LDA gives orthorhombic BaV₂O₆·H₂O in P2₁2₁2₁ a K0 of 40 GPa.

PBEsol gives tetragonal iridium(IV) oxide (IrO₂) in P4₂/mnm a cell length a of 4.471 Å and a cell length c of 3.154 Å. As measured, it has a = 4.517, c = 3.159 Å (powder, from Ir-Ir distances fitted to Ir L3-edge EXAFS).

PET-OMATPES (a learned potential that was trained on r²SCAN), at its own relaxed structure and not DFT's gives hexagonal Gd₅Si₃ in P6₃/mcm an atomic volume of 25.3 Å^3/atom. In experiments on it, the volume is 25.19 Å³/atom (diffraction).

PBE predicts that alpha-elemental tin in Fd3̄m has an atomic volume of 36.8 Å^3/atom. In experiments on it, the volume is 34.19 Å³/atom (diffraction).

PBE+D3 gives cubic NiHoSb in F4̄3m (remark: 4f levels left out) a theoretical minimum direct energy gap of 1.24 eV.

r²SCAN+D4 gives NbFeSb in F-43m a Nb spin moment of 0.00 μ_B and a Fe spin moment of 0.00 μ_B.

r²SCAN0 predicts that Rb2ZrF6 in P-3m1 has a cell length a of 6.109 Å and a cell length c of 4.746 Å. Experimentally, it has a = 6.16, c = 4.82 Å (diffraction).

r²SCAN0 gives filled skutterudite Os₄CeP₁₂ a magnetic moment of 0.00 μB/atom.

PBE+D3 predicts that double perovskite lanthanum magnesium titanate has an atomic volume of 12.2 Å^3/atom. When it is measured, the volume is 12.10 Å³/atom (diffraction).

revTPSS predicts that rhombohedral YbNaS₂ in R3̄m has an atomic volume of 22.1 Å^3/atom. When it is measured, the volume is 22.07 Å³/atom (diffraction).

r²SCAN0 predicts that zinc-blende InSb in F-43m has a θ_Debye of 218 K. Experimentally, it has a Debye temperature of 202 K.

LAK gives monoclinic lanthanum(III) phosphate (LaPO₄) in P2₁/c an effective isotropic shear modulus μ of 51.4 GPa, an isotropic Young's modulus of 134 GPa, a Poisson coefficient ν in the isotropic approximation of 0.306, an elastic constant C11 of 245 GPa, an elastic constant C12 of 74.5 GPa and an elastic constant C13 of 72.8 GPa. Experiment gives it a shear modulus of 58 GPa (polycrystal), a Young's modulus of 133 GPa (monazite) and a Poisson's ratio of 0.28 (monazite).

r²SCANh gives neodymium aluminum oxide perovskite in R3̄c (remark: of the electrons alone, at long wavelengths) a refractive index of 2.02 and a linear birefringence of 0.0270.

vdW-DF3-opt2 predicts that antifluorite Rb2S in Fm-3m has a cell length a of 7.690 Å. In experiments on Rb2S (Fm-3m), a = 7.65 Å.

PBEsol predicts that α-tristrontium phosphate in R3̄m has a ΔEf of -2.99 eV per atom. As measured, Sr3(PO4)2 (R-3m) has a formation enthalpy of -987.3 kcal/mol (298 K).

optB88-vdW predicts that orthorhombic neodymium scandium oxide (NdScO₃) in Pnma has an elastic constant C33 of 280 GPa, an elastic constant C44 of 86.3 GPa and an elastic constant C66 of 102 GPa.

HSE06 gives tetragonal zinc indium telluride (ZnIn₂Te₄) in I4̄ a cell length a of 6.213 Å and a cell length c of 12.479 Å. In the lab, it shows a = 6.11, c = 12.22 Å.

rVV10 predicts that 1T-platinum disulphide has an atomic volume of 19.1 Å^3/atom. Experimentally, it has a volume of 18.26 Å³/atom (diffraction).

r²SCAN-L predicts that RuGa2 in Fddd has an atomic volume of 14.3 Å^3/atom.

PBEsol gives monoclinic double perovskite NbInSr₂O₆ an atomic volume of 13.3 Å^3/atom. When it is measured, the volume is 13.36 Å³/atom (diffraction).

r²SCAN0 gives Ba2GaSe4 in P21/c a theoretical band gap of 2.89 eV. As measured, it has a band gap of 1.63 eV (UV/vis/NIR diffuse reflectance).

r²SCAN+rVV10 predicts that bcc elemental barium has an atomic volume of 62.7 Å^3/atom. In the lab, it shows a volume of 62.50 Å³/atom (5 K, diffraction).

PBE gives monoclinic copper difluoride a ΔEf of -1.51 eV per atom. Experiment gives it a formation enthalpy of -542.7 kJ/mol (298 K).

B3LYP predicts that Dy-211 (CuDy₂BaO₅) has an atomic volume of 14.1 Å^3/atom. In the lab, it shows a volume of 13.73 Å³/atom (diffraction).